## TaNbP4 (P1)
DFT-PBEsol results
bulk modulus: 171 GPa

## La2PtSn2(010) surface (C2/m), 7.0 Å thin film
rev-vdW-DF2 results
density of states within about 0.2 eV of the Fermi energy: 0.807 states/eV per atom

## AuCoS2(010) surface (P2/c), 6.6 Å thin film
DFT-PBEsol results
workfunction: 4.99 eV

## Hf5Si4 (P-31m), neutral O interstitial (O_i), calculated in a cell of 54 atoms
rMS-RPBEl results
density of states within about 0.4 eV of the Fermi energy: 0.431 states/eV per atom

## MgCd4O5 (I4/m)
DFT-r2SCAN results
cell volume per atom: 12.4 Å3/atom

## VSn2S4Se2 (C2/m), two-dimensional crystal, layer count 1
r²SCAN+D3(BJ) results
cleaving energy: 0.31 J/m2

## NbWMoS6 (P3m1), Se incorporated on the S sublattice (SeS) (site 1 of 6), 1/24 substitution
rVV10 results
substitution energy E_sub: 0.67 eV

## La2Au3GaAl4 (P-4m2), neutral La monovacancy (VLa), 30-atom cell, chemical potentials of the pure elements
DFT-PBEsol results
formation enthalpy: 4.28 eV

## Cs2Ni3S4(110) surface (Fmmm), 5.0 Å thin film
HISS results
remark: doubtful: the cells may differ in a second way, such as a distortion that only some of them made, so their differences needn't come from the stated change
ionization energy: 3.68 eV

## Zr5NO2, (110)-oriented film, thickness ≈ 10 Å, indices referred to the ordered cell, S substituted for the outermost O
DFT-PBEsol results
density of states within about 0.2 eV of the Fermi energy: 0.704 states/eV per atom

## Ta3Ni2(110) surface (I4/mmm), 8.9 Å thin film
r²SCAN+rVV10 results
surface energy σ: 2.90 J/m2

## Pt3Ni4(11-20) surface (R-3m), 6.6 Å thin film
DFT-r2SCAN results
surface energy σ: 2.08 J/m2

## FePd2Ni5 (Pbam), neutral Ni-on-Fe antisite (NiFe), 32-atom cell, chemical potentials of the pure elements
DFT-PBEsol results
formation enthalpy: 0.37 eV

## AgCu9(110) surface (Pmmm), 4.2 Å thin film
DFT-PBEsol results
workfunction: 4.86 eV

## CeSn (P63/mmc)
DFT-PBEsol results
cell volume per atom: 31.6 Å3/atom

## germanium(IV) oxide (C2/m)
SevenNet-0+D3(BJ) (machine-learned potential) results
cell volume per atom: 10.1 Å3/atom
measured: GeO2 (P42/mnm): volume = 9.22 Å³/atom (diffraction)

## Mg2Zn2CdSe4Te (Cm)
SevenNet-l3i5+D3(BJ) (machine-learned potential) results
E_mix (ref. Mg2Zn3Se4Te and Mg2Cd3Se4Te, both R3m): 4.003 meV atom⁻¹

## Sc3MoN4(010) surface (P2/c), 12.4 Å thin film
HSE12 results
remark: doubtful: it includes the strain energy of another functional's geometry
surface energy σ: 2.55 J/m2

## TeO3 (R-3c), (10-10) surface, 7.2 Å film
DFT (LDA) results
remark: doubtful: it includes the strain energy of another functional's geometry
surface energy σ: 1.66 J/m2

## Ti6PdBi (Pm-3), neutral Pd vacancy, 32-atom cell, from the pure elements
r²SCAN+SOC results
remark: doubtful: it includes the strain energy of another functional's geometry
formation enthalpy: 4.70 eV

## ScPdGe (P31m), Pb incorporated on the Ge sublattice (PbGe) (next to 6 Pd and 3 Sc), 1/9 substitution
OFR2 results
density of states within about 0.4 eV of the Fermi energy: 0.530 states/eV per atom

## Sr3Nb4O12 (Im-3), neutral Nb monovacancy (VNb), calculated in a cell of 38 atoms
OFR2 results
density of states within about 0.4 eV of the Fermi energy: 0.266 states/eV per atom

## La3Cu(100) surface (Imm2), 9.0 Å thin film
HISS results
density of states within about 0.2 eV of the Fermi energy: 0.861 states/eV per atom

## Ta2Nb2Pt5 (Immm)
vdW-DF-cx results
remark: doubtful: it includes the strain energy of another functional's geometry
E_mix (ref. Ta4Pt5 and Nb4Pt5, both I4/mmm): -0.795 meV atom⁻¹

## CsRb3Hg4 (P1)
DFT-HSE06 results
density of states within about 0.4 eV of the Fermi energy: 0.522 states/eV per atom
E_mix (ref. CsHg and RbHg, both P-1): 2.585 meV atom⁻¹

## CaSc4Pd5(110) surface (P4/mmm), 9.4 Å thin film
DFT (LDA) results
remark: doubtful: it includes the strain energy of another functional's geometry
surface energy σ: 1.42 J/m2

## InAlAsSb (P3m1), neutral Al-on-Sb antisite (AlSb), calculated in a cell of 36 atoms
DFT-r2SCAN results
remark: doubtful
total spin moment per cell: 0.500 μB
largest atomic spin magnetic moment: 0.093 μB

## BaSrBiAt (R3m)
DFT-HSE06 results
average electron effective mass: 0.16 m_e

## LaScFe2O6 (R3), neutral La monovacancy (VLa), 40-atom cell, chemical potentials of the pure elements
DFT-r2SCAN results
remark: doubtful
formation enthalpy: 9.73 eV

## TaNbP2 (C2)
DFT-PBEsol results
bulk modulus: 211 GPa

## Ti4Co7Ge6 (Im-3m)
DFT-PBEsol results
density of states within about 0.4 eV of the Fermi energy: 0.771 states/eV per atom

## Mg2GeSiN4 (Pmn21), Bi incorporated on the Si sublattice (BiSi), 1/4 substitution
MACE-MPA-0 (machine-learned potential) results
substitution energy E_sub: 5.54 eV